DFT results

PET-OMat-S (machine-learned potential) run on lanthanum platinum antimonide LaPtSb (F4̄3m) finished: heat of formation = -1.2 eV per atom
PBEsol run on Mn5Co4Ni (P4/mmm) (remark: doubtful) finished: net spin moment = 2.1 Bohr magnetons per atom
PBE run on Ge3Si3N8 (R3) finished: single-crystal elastic constant C33 = 451.8 GPa, single-crystal elastic constant C44 = 107.0 GPa, Poisson's ratio (Voigt–Reuss–Hill average) = 0.264, estimated Vickers hardness (empirical correlation) = 18.44 GPa, polycrystalline longitudinal sound velocity = 9.084 km s⁻¹, polycrystalline shear wave velocity = 5.146 km s⁻¹
rVV10+SOC run on copper scandium oxide CuScO₂ (Fm3̄m), at 8 GPa finished: calculated energy gap = 2.0 eV; vs experiment: CuScO2 (phase not stated) at ambient pressure: optical gap = 3.3 eV
CHGNet 0.3.0 (machine-learned potential) run on ordered PtGe₀.₂₅Si₀.₇₅ (Pm), uniaxial [010] strain of -0.8% (remark: doubtful: it relaxed to a cell whose proportions differ from the given one's by over 8%) finished: average volume per atom = 16 Å³/atom
LDA run on zirconium niobium silicide ZrNb₃Si₄ (Pmm2) (remark: doubtful: it includes the strain energy of another functional's geometry) finished: heat of formation = -0.4 eV per atom
LDA run on platinum telluride PtTe (R3̄m), under biaxial strain of -1% in the (0001) plane finished: average volume per atom = 22 Å³/atom; vs experiment: unstrained PtTe (R-3m): volume = 22.65 Å³/atom (diffraction)
r2SCAN run on Ge₈S₂Se₅Te (Pm), uniaxial [100] strain of -1% finished: hole eff. mass (directional harmonic avg.) = 0.459 mₑ
PBE run on MnFeNi6 (P4/mmm), +2.4% biaxial strain in the (001) plane finished: mean density of states in a window of roughly ±0.2 eV centred on EF = 0.726 states/eV per atom, spin polarization P close to the Fermi level = -45.46 %, largest local magnetic moment (spin contribution) = 3.394 μB, E_strain = 8.655 meV/atom, half-trace of the in-plane stress tensor (compression negative) = 4.756 GPa
PBEsol run on WC-type MoN finished: average volume per atom = 10 Å³/atom; vs experiment: MoN (P63mc): volume = 10.01 Å³/atom (diffraction)
GFN1-xTB (tight binding) run on Mo₃WS₅Se₃ (P3m1), under biaxial strain of +0.8% in the (0001) plane (remark: doubtful: it relaxed to a cell whose proportions differ from the given one's by over 8%) finished: E_strain = 1.294 meV/atom, half-trace of the in-plane stress tensor (compression negative) = 1.420 GPa
PET-OMAD-S (machine-learned potential) run on silver arsenide Ag₃As (P6₃cm), under biaxial strain of +1.5% in the (0001) plane finished: average volume per atom = 18 Å³/atom
PBE+D3(BJ) run on magnesium tin zinc oxide MgSn₂ZnO₄ (P4/nmm) finished: hole eff. mass (directional harmonic avg.) = 0.694 mₑ
PBEsol run on magnesium hafnium oxide MgHf₂O₅ (Cmcm), at 5 GPa finished: length of lattice vector a = 3.904 Å, b-axis length = 10.17 Å, lattice constant c = 10.23 Å, mass density = 7.549 g/cm³, average distance from each atom to its closest neighbor = 1.993 Å
r2SCAN run on lanthanum yttrium scandium oxide LaYSc₂O₆ (P4/mmm) finished: me* = 0.63 mₑ
PBEsol run on FeVO3 (R3c) finished: heat of formation = -1.9 eV per atom
r2SCAN run on TiSiO₄ (F4̄3m) (remark: doubtful) finished: calculated energy gap = 4.6 eV
AM05 run on beta-GaN finished: calculated energy gap = 1.7 eV; vs experiment: band gap = 3.3 eV (zincblende, low temperature)
AM05 run on LiMn2S4 (Fd-3m), -2.25% uniaxial strain along [110] finished: largest local magnetic moment (spin contribution) = 2.493 μB, E_strain = 2.006 meV/atom, σ (uniaxial, tension positive) = -1.672 GPa
PBEsol run on B19 WIr, shear strain of +3.38% between the [001] and [010] directions finished: mean density of states in a window of roughly ±0.2 eV centred on EF = 0.610 states/eV per atom, average Fermi velocity = 5.777 10⁵ m/s, E_strain = 8.954 meV/atom, τ = 5.728 GPa
r2SCAN run on AlBNAs (R3m), under biaxial strain of -1.5% in the (0001) plane finished: E_strain = 7.641 meV/atom, half-trace of the in-plane stress tensor (compression negative) = -6.729 GPa
r2SCAN run on Ti₂NbCN₂ (Amm2), (100) biaxial strain, ε∥ = +1%, ε⊥ = 0 finished: calculated energy gap = 0.0 eV
revPBE+D3(BJ) run on Cu3In2GaSe6 (P-4m2), -1% biaxial strain in the (001) plane finished: average volume per atom = 23 Å³/atom
PBE+D3(BJ) run on Ge3SiO8 (P2), +4.5% shear strain between [001] and [010] finished: calculated energy gap = 2.2 eV